Computed values

Zr$_{3}$GeO$_{8}$ (P-43m) / GGA-PBEsol / cell volume per atom: 11 Å^3/atom [measured: Zr3GeO8 (I-42m): volume 10.91 Å³/atom (diffraction)]
ZnTa2O6 (P42/mnm) / GGA-PBEsol / cell volume per atom: 11 Å^3/atom [measured: ZnTa2O6 (Pbcn): volume 11.32 Å³/atom (diffraction)]
Ca4IrPt (C2/c) / r²SCAN / cell volume per atom: 27 Å^3/atom
Cu$_{6}$Ru$_{6}$Nb$_{3}$Ir (P3m1) / GGA-PBEsol / cell volume per atom: 14 Å^3/atom
LaLu7Si8O28 (P1) / GGA-PBEsol / cell volume per atom: 12 Å^3/atom
Nb$_{3}$V$_{3}$CoRh (R3) / GGA-PBEsol / cell volume per atom: 14 Å^3/atom
AuAlS$_{2}$ (C2/m) / HSE06 / cell volume per atom: 19 Å^3/atom
RhAsS (P2$_{1}$3) / r2SCAN+D3(BJ) / cell volume per atom: 16 Å^3/atom
Zr$_{5}$BN$_{4}$ (I4/m) / r²SCAN / cell volume per atom: 13 Å^3/atom
LaNi$_{2}$SbN (Cmcm) / GGA-PBEsol / cell volume per atom: 16 Å^3/atom
Ag$_{2}$ZnSiSe$_{2}$Te$_{2}$ (Fmm2) / r²SCAN / cell volume per atom: 27 Å^3/atom
CsRbAu$_{2}$ (Amm2) / PET-OMat-S (machine-learned potential) / cell volume per atom: 40 Å^3/atom